First-principles data

We ran r2SCAN meta-GGA on CsSnF₅ in P4/mmm, no. 123 and found that its mean electron mass is 0.73 m_e.
When C2H4N8O6 in P-1 is calculated with r2SCAN+rVV10, the mean Bader charge (C) is 0.86 e, the mean Bader charge (H) is 0.50 e, the mean Bader charge (O) is -0.41 e and the mean Bader charge (N) is -0.16 e.
When Li₂SnF₆ (lithium hexafluorostannate) in P-31m, no. 162 is calculated with r2SCAN shifted to the HSE06 gap, the refractive index at long wavelengths is 1.46, the electronic permittivity is 2.12, the refractive index at 589 nm is 1.46, the birefringence at long wavelengths is 0.001, the birefringence at 589 nm is 0.001 and the Abbe number is 94.
We ran r2SCAN meta-GGA on Lu₂Co₃Si₅ in C2/c, no. 15 and found that its states at the Fermi level is 0.35 per eV per atom.
We ran r2SCAN shifted to the HSE06 gap on Ba2(Se2O5)(SeO3) in P-1 and found that its refractive index at long wavelengths is 1.76, its electronic permittivity is 3.11, its refractive index at 589 nm is 1.80, its birefringence at long wavelengths is 0.101, its birefringence at 589 nm is 0.116 and its Abbe number is 34.
We ran r2SCAN meta-GGA on ScCuAu in I4mm, no. 107 and found that its mean interband ε2 from 800 to 2500 nm is 12.
When AgHgCdCl₅ in C2/c, no. 15 is calculated with r2SCAN+rVV10, the mean Bader charge (Ag) is 0.63 e, the mean Bader charge (Hg) is 0.91 e, the mean Bader charge (Cd) is 1.23 e and the mean Bader charge (Cl) is -0.55 e.
We ran r2SCAN meta-GGA on Sr₃Ni₄In₂ in C2/m, no. 12 and found that its width of hyperbolic range is 0.00 eV and its mean interband ε2 from 800 to 2500 nm is 26.
We ran r2SCAN+rVV10 on C2H3O3PPb in R-3 and found that its volume is 12.8 Å³/atom. As measured, it has a volume of 13.22 Å³/atom (296 K, diffraction).
When RaCa₂Y₆O₁₂ in P-6, no. 174 is calculated with r2SCAN shifted to the HSE06 gap, the refractive index at long wavelengths is 1.93, the electronic permittivity is 3.73, the refractive index at 589 nm is 1.96, the birefringence at long wavelengths is 0.031, the birefringence at 589 nm is 0.033 and the Abbe number is 42.
When LaGaO3 in Pm-3m is calculated with r2SCAN meta-GGA, the electrons per atom (filled shells, La 5d) is 1.1, the band centre from the valence band top (filled shells, La 5d) is -2.27 eV, the electrons per atom (filled shells, La 4f) is 0.2, the band centre from the valence band top (filled shells, La 4f) is -1.41 eV, the electrons per atom (filled shells, Ga 4s) is 0.4 and the band centre from the valence band top (filled shells, Ga 4s) is -5.96 eV.
When Y6RhZn5 in Cmmm is calculated with r2SCAN meta-GGA, the mean interband ε2 from 800 to 2500 nm is 30.
We ran r2SCAN meta-GGA on Sr2AgAu in P21/m and found that its shear modulus is 16.9 GPa, its Young's modulus is 43.8 GPa, its Poisson ratio is 0.30, its density is 6.55 g/cm³, its hydrostatic bulk modulus is 36.1 GPa and its universal anisotropy index is 0.21.
When Sr₂Pd₄ZnSb₃ in P-4m2, no. 115 is calculated with r2SCAN meta-GGA, the permittivity at 633 nm (ε1) is -5.1 and the permittivity at 633 nm (ε2) is 11.
When BaSrYSbO₆ in F-43m, no. 216 is calculated with r2SCAN meta-GGA, the distance to the next valence band is 0.00 eV.
When CuP₂Se in Pbca, no. 61 is calculated with r2SCAN+rVV10, the bulk modulus is 49 GPa.
We ran r2SCAN meta-GGA on Y₂Pd₄ZnGe₃ in P-4m2, no. 115 and found that its absorption of a small sphere in water (400 to 700 nm) is 26 μm²/μm³ and its absorption of a small sphere in water (700 to 1350 nm) is 6.6 μm²/μm³.
We ran r2SCAN meta-GGA on ScCuGa in C2/m and found that its bulk modulus is 104 GPa.
We ran r2SCAN meta-GGA on Pd₂SnTe in P-6m2, no. 187 and found that its volume is 20.9 Å³/atom.
When La₅Si₃ in P6₃/mcm, no. 193 is calculated with r2SCAN meta-GGA, the energy of formation is -0.65 eV/atom.
When Sc₂VMoO₆ in R3, no. 146 is calculated with r2SCAN+U shifted to the HSE06 gap, the computed onset above band gap is 0.01 eV, the onset of direct absorption at 10 per μm is 3.14 eV, the direct absorption at 589 nm is 0.00 per μm and the efficiency of an ideal solar cell 0.5 μm thick by direct absorption is 5.2 %.
When RbAgMg₂F₆ in P4/mmm, no. 123 is calculated with HSE06 hybrid DFT, the computed least direct gap is 5.57 eV, the computed band gap with spin-orbit coupling is 5.23 eV and the computed least direct gap with spin-orbit coupling is 5.39 eV.
We ran r2SCAN meta-GGA on ordered Mg₁.₅Cd₁.₅Rh in P-62m, no. 189 and found that its plasma frequency is 5.35 eV, its rms Fermi velocity is 7.19 ×10⁵ m/s, its resistivity times mean free path is 13.6 ×10⁻¹⁶ Ω m², its lowest plasma frequency is 4.24 eV, its highest plasma frequency is 5.83 eV and its resistivity times mean free path along best axis is 12.1 ×10⁻¹⁶ Ω m².
We ran r2SCAN+U on Na₆Ni₃MnSb₂O₁₂ in P2, no. 3 and found that its mean Bader basin volume (Na) is 7.7 Å³, its mean Bader basin volume (Ni) is 9.3 Å³, its mean Bader basin volume (Mn) is 9.8 Å³, its mean Bader basin volume (Sb) is 9.1 Å³ and its mean Bader basin volume (O) is 13.6 Å³.
When Ta₃Nb₂Ru in Imma, no. 74 is calculated with r2SCAN meta-GGA, the interband ε2 (3 eV) is 19 and the interband ε2 (5 eV) is 16.
When Sr(NH₂)₂ (strontium amide) in I4₁/amd, no. 141 is calculated with r2SCAN meta-GGA, the mean Bader charge (Sr) is 1.59 e, the mean Bader charge (N) is -1.38 e and the mean Bader charge (H) is 0.29 e.
We ran r2SCAN meta-GGA on BaMgIn in Pnma, no. 62 and found that its electrons per atom (filled shells, Ba 5p) is 6.0, its band centre from the Fermi level (filled shells, Ba 5p) is -13.91 eV, its electrons per atom (filled shells, In 5s) is 1.7, its band centre from the Fermi level (filled shells, In 5s) is -5.16 eV, its electrons per atom (filled shells, In 5p) is 3.5 and its band centre from the Fermi level (filled shells, In 5p) is -1.11 eV.
We ran r2SCAN meta-GGA on Ca₃Ag₄Al₂ in C2/m, no. 12 and found that its interband ε2 (3 eV) is 3.9 and its interband ε2 (5 eV) is 4.2.
We ran r2SCAN+rVV10 on Y₄AuPTe₂ in P2/m, no. 10 and found that its permittivity at 633 nm (ε1) is 3.4 and its permittivity at 633 nm (ε2) is 4.4.
We ran r2SCAN meta-GGA on CsPuO₂ in R-3m, no. 166 and found that its site moments (Pu) is 4.38 μB and its site moments (O) is -0.05 μB.
When Sc₂W₄Si₅ in Ibam, no. 72 is calculated with r2SCAN meta-GGA, the nearest neighbours (Si–Si) is 2.42 Å, the nearest neighbours (W–Si) is 2.45 Å, the nearest neighbours (W–W) is 2.57 Å and the nearest neighbours (Sc–Si) is 2.71 Å.
When Ca5Ge3 in I4/mcm is calculated with r2SCAN meta-GGA, the permittivity at 633 nm (ε1) is 15 and the permittivity at 633 nm (ε2) is 9.7.